With GGA-PBEsol, we obtain for SiGe₇ (Pmm2) (-1% biaxial strain in the (100) plane) a computed band gap Eg of 0.00 eV.
With r2SCAN+rVV10, we obtain for InAlAsSb (R3m) a DOS within ~0.2 eV of EF of 0.438 states/eV per atom.
Calculations on ZrTiN2 (R-3m) with PET-OMAD-S (machine-learned potential) yield a structural energy difference relative to the C2/m form of -14.88 meV atom⁻¹.
Calculations on bcc Sb with PBE+rVV10L yield a DOS within ~0.2 eV of EF of 0.592 states/eV per atom and a mean Fermi speed of 14.75 10⁵ m/s.
With LAK, we obtain for Ti2HfMoSi4 (Pmm2) (at 4 GPa) (remark: doubtful) a DOS within ~0.2 eV of EF of 0.496 states/eV per atom.
With r2SCAN+D3(BJ), we obtain for CuCl₂ (P3̄m1) (remark: doubtful: it includes the strain energy of another functional's geometry) a ΔHf of -0.66 eV/atom. As measured, CuCl2 (C2/m) has a formation enthalpy of -220.1 kJ/mol (298 K).
Calculations on SiC (P3m1) with GGA-PBE yield a mean atomic volume of 10.9 Å³/atom. When SiC (R3m) is measured, the volume is 10.35 Å³/atom (diffraction).
With TPSS, we obtain for Mg₂H₂GeO₅ (Imm2) a me* of 0.45 m_e.
Calculations on TiTaSiGe (Pmmm) (+2% biaxial strain in the (001) plane) with rev-vdW-DF2 yield a DOS within ~0.2 eV of EF of 0.484 states/eV per atom, an E_strain of 7.313 meV atom⁻¹ and an average in-plane stress (σxx + σyy)/2 (tensile > 0) of 3.497 GPa.
With SCAN, we obtain for HfO₂ (P6₂22) (remark: doubtful: it includes the strain energy of another functional's geometry) a relative energy (rutile phase = 0) of 357.9 meV atom⁻¹.
Calculations on RbCu₄S₃ (P4/mmm) with r²SCAN yield a DOS within ~0.2 eV of EF of 0.478 states/eV per atom.
With GGA-PBEsol, we obtain for BaMg₂P₂ (P3̄m1) (+0.75% biaxial strain in the (0001) plane) a hole conductivity effective mass (directional harmonic mean) of 0.335 m_e, an E_strain of 0.940 meV atom⁻¹ and an average in-plane stress (σxx + σyy)/2 (tensile > 0) of 0.850 GPa.
Calculations on Ga2Al3Sb5 (Imm2) (-2.25% biaxial strain in the (100) plane) with GGA-PBEsol yield a me* of 0.15 m_e.
Calculations on V₂AlO₄ (I4₁/amd) (-1.5% biaxial strain in the (001) plane, other dimensions held) with GGA-PBE yield a total magnetic moment per atom of 0.00 Bohr magnetons per atom.
With GLLB-SC, we obtain for GeBi2Sb2Te7 (P3m1) a me* of 0.14 m_e.
Calculations on La2PbSnO6 (R-3) (+2% biaxial strain in the (0001) plane, other dimensions held) with GGA-PBEsol yield a nearest-neighbor distance averaged over all atoms of 2.209 Å, a shortest bond length from Sn to its first coordination sphere of 2.107 Å and a maximum distance from Sn to its first-shell neighbors of 2.107 Å.
Calculations on CsCl-type LaAg (Pm3̄m) with optB88-vdW yield a mean atomic volume of 28.3 Å³/atom. In the lab, it shows a volume of 26.58 Å³/atom (diffraction).
With GGA-PBEsol, we obtain for HfZrTiGeO8 (I-4) (-1.5% uniaxial strain along [001]) a computed band gap Eg of 3.16 eV.
Calculations on Cu₄AuAgSn₄ (Pm) with optB88-vdW yield a ΔHf of 0.10 eV/atom.
Calculations on Li₃P (P6/mmm) with PET-OMAD-S+D3(BJ) (machine-learned potential) yield a shear modulus (VRH average) of 16.21 GPa, a VRH Young's modulus of 41.65 GPa, a second-order elastic constant C11 of 89.62 GPa, a second-order elastic constant C12 of 12.86 GPa, a second-order elastic constant C13 of -2.63 GPa and a second-order elastic constant C33 of 96.30 GPa.
With GGA-PBEsol, we obtain for NaBiZr₂O₆ (R3) a lowest optical phonon frequency at Γ (imaginary shown as negative) of 113.8 1/cm.
With SevenNet-0 (machine-learned potential), we obtain for MgSiO₃ (C2/m) (+2.25% uniaxial strain along [010], other dimensions held) an E_strain of 5.008 meV atom⁻¹ and a uniaxial stress σ (positive in tension) of 6.775 GPa.
With rSCAN, we obtain for CdZnTe₂ (P3m1) (-0.8% biaxial strain in the (0001) plane) a computed Eg (direct) of 1.095 eV.
With PBE+U, we obtain for KTlCoO2 (C2/c) a unit-cell edge length a of 7.727 Å, a cell parameter along the b axis of 14.86 Å, a unit-cell edge length c of 5.430 Å and an angle β between the conventional lattice vectors a and c of 124.1 degrees.